formula; space group; case; measured; functional; remark; result
Cr2MnPt3Ni2; Cmmm; -; -; DFT-PBEsol; "not the ground state; doubtful"; "DOS near E_F (about ±0.2 eV) 1.246 states/eV per atom; largest on-site spin moment 2.971 μB"
TaW; Cmm2; -; -; EAM (force field); -; cell volume per atom 16.8 Å^3/atom
Ta3VC4; P21/m; -; -; PET-OMAD-S (machine-learned potential); -; heat of formation -0.63 eV atom⁻¹
GaAlAs2; P2/m; -; -; DFT-PBEsol; -; cell volume per atom 23.4 Å^3/atom
YLuTa2O8; P2; +3% [100] uniaxial strain; -; DFT-PBE; -; cell volume per atom 12.5 Å^3/atom
Co8SiGe3; P-6m2; -; -; DFT-PBE; -; heat of formation -0.16 eV atom⁻¹
K3W4N12; Im-3m; at 8 GPa; -; DFT (LDA); -; DOS near E_F (about ±0.4 eV) 0.690 states/eV per atom
Pt4GeSi3; Pm; -; -; DFT-r2SCAN; doubtful: it includes the strain energy of another functional's geometry; heat of formation -0.63 eV atom⁻¹
Ba3Pb2; P43212; -; -; DFT (LDA); -; heat of formation -0.66 eV atom⁻¹
InBP2; R3m; -; -; PBE+D3; -; cell volume per atom 18.2 Å^3/atom
AlIn2GaN4; Cm; -; -; DFT-PBE; -; heat of formation -0.32 eV atom⁻¹
Na6CS; P-6m2; -; -; PET-OMat-S (machine-learned potential); without LO-TO splitting; top zone-centre optical mode 312 cm⁻¹
fcc scandium; -; -; Sc (P63/mmc): shear modulus = 29.1 GPa (CRC handbook value), Young's modulus = 75.5 GPa (296 K, low reliability), Poisson's ratio = 0.279 (polycrystal, 295 K), longitudinal speed of sound = 5.57 km/s (polycrystal, transducer transit time); DFT-PBEsol; -; "DOS near E_F (about ±0.4 eV) 1.790 states/eV per atom; VRH shear modulus G 24.97 GPa; isotropic Young's modulus in the Voigt–Reuss–Hill (VRH) scheme 64.90 GPa; total energy relative to the hexagonal close-packed (A3) phase 47.43 meV/atom; Poisson's ratio (Voigt–Reuss–Hill average) 0.300; v_L (polycrystal) 5.250 km/s"
Cs2Mn3N2Se; P6/mmm; -; -; DFT-PBE; not the ground state; "calculated density 3.400 g/cm3; a-axis lattice constant 6.482 angstrom; average distance from the Mn site to its 2 nearest neighbors 1.871 angstrom"
copper(II) sulfide; P4_2/mmc; 20 GPa; -; DFT-PBE; -; wavenumber of the lowest-lying optical phonon at the Brillouin zone centre (negative if imaginary) 100.3 cm⁻¹
Ba3Zr2SnO9; Cmmm; -; -; SevenNet-l3i5 (machine-learned potential); -; bulk modulus B 147 GPa
3C-SiC; F-43m; -; -; DFT-r2SCAN; doubtful: it includes the strain energy of another functional's geometry; energy relative to the R3m phase 0.06 meV/atom
Pt2SSe3; P3m1; -; -; DFT (LDA); doubtful: it includes the strain energy of another functional's geometry; heat of formation -0.39 eV atom⁻¹
double perovskite Ca2NiOsO6; -; -; -; PBE+U; -; largest on-site spin moment 1.750 μB
cuprous oxide; Pn-3m; +1.5% [111] uniaxial strain; -; rigid-ion Morse (force field); -; wavenumber of the lowest-lying optical phonon at the Brillouin zone centre (negative if imaginary) -29.93 cm⁻¹
Si5CGe4; Imm2; -; -; MACE-MPA-0 (machine-learned potential); -; bulk modulus B 71 GPa
LiBiTi2O6; R3; biaxial ε_∥ = +2%, (0001) plane; -; DFT-PBEsol; -; calculated band-gap energy 2.73 eV
A15 triniobium aluminide; Pm-3n; biaxial ε_∥ = +1%, (110) plane; unstrained Nb3Al (A15, Pm-3n): density = 7.3 g/cm³; DFT-r2SCAN; -; "calculated density 7.276 g/cm3; average nearest-neighbor distance 2.651 angstrom; shortest center-to-vertex distance in the Nb coordination polyhedron 2.557 angstrom; longest center-to-vertex distance in the Nb coordination polyhedron 3.235 angstrom; strain perpendicular to the (110) plane -1.587 %"
thorium dodecaboride; Fm-3m; 10 GPa; -; vdW-DF-cx; -; cell volume per atom 8.1 Å^3/atom
GeCrTe3; -; nanosheet; -; DFT-HSE06; doubtful: the step to a band edge, which was taken from another method's bands, may not hold here; calculated band-gap energy 0.88 eV
Al3GaO6; R3; -; -; DFT (LDA); -; conduction-band effective mass 0.38 m_e
Pb2Si3Ge5; I-4m2; constrained to the Sn2Si3Ge5 lattice; -; DFT-PBEsol; -; "average nearest-neighbor distance 2.452 angstrom; average distance from the Pb site to its 4 nearest neighbors 2.634 angstrom"
InGaSb2N4; Pm; -; -; MACE-MPA-0 (machine-learned potential); without LO-TO splitting; top zone-centre optical mode 599 cm⁻¹
MgIn2SiO6; I4/m; -; -; DFT (LDA); -; conduction-band effective mass 0.24 m_e
Li3Hg; Fm-3m; -; volume = 17.65 Å³/atom (diffraction); PET-OMat-S (machine-learned potential); -; cell volume per atom 17.4 Å^3/atom
TiTa4NbC6; Cm; -3% uniaxial strain along [010]; -; DFT-PBE; -; "longest center-to-vertex distance in the C coordination polyhedron 2.277 angstrom; mean transverse strain ε_trans 0.721 %"
Lu4AlNbO10; Cc; +4.5% biaxial strain in the (001) plane, other dimensions held; -; DFT-PBE; -; "average nearest-neighbor distance 1.948 angstrom; shortest center-to-vertex distance in the Al coordination polyhedron 1.802 angstrom; longest center-to-vertex distance in the Al coordination polyhedron 1.836 angstrom"